Formula & Symmetry & Functional & Average volume per atom [Å3/atom] & experiment \\
\hline
triclinic C$_{4}$H$_{4}$ClCuN$_{2}$S & P-1 & r2SCAN+rVV10 & 11.7 & - \\
SrSb3Te6 & P21/m & r2SCAN+rVV10 & 34.3 & - \\
tetragonal YHf$_{2}$Ru$_{3}$ & P4/mmm & r²SCAN & 17.7 & - \\
monoclinic Ir$_{2}$In$_{9}$ & P2$_{1}$/c & r²SCAN & 21.9 & - \\
orthorhombic Ca$_{4}$RhGa$_{3}$ & Pmm2 & r²SCAN & 25.2 & - \\
monoclinic MgAu$_{4}$Al & C2/m & r²SCAN & 16.9 & - \\
monoclinic Hg$_{2}$Cr$_{2}$TaSe$_{6}$ & C2/m & r2SCAN+rVV10 & 24.4 & - \\
Ba2CuGa3Ge4 & P-4m2 & r²SCAN & 22.0 & - \\
hexagonal Mg$_{2}$Be$_{3}$(PO$_{4}$)$_{3}$(OH)·6H$_{2}$O & P6$_{3}$ & r²SCAN & 8.6 & - \\
K2Pt(CN)4Br2 & P21/c & r²SCAN & 20.7 & volume 20.57 Å³/atom (diffraction) \\
Rb3RuCl7 & P4/mbm, no. 127 & r2SCAN+rVV10 & 28.8 & - \\
Y3O & R-3c & r²SCAN & 23.3 & - \\
monoclinic K$_{2}$UTiN$_{4}$ & P2/m & r²SCAN & 14.9 & - \\
tetragonal KEuCu$_{2}$Te$_{4}$ & P4mm & r2SCAN+rVV10 & 26.8 & - \\
orthorhombic CoPtB & Fdd2 & r²SCAN & 11.0 & - \\
Ca4Pd4Si3 & C2/c & r²SCAN & 19.9 & - \\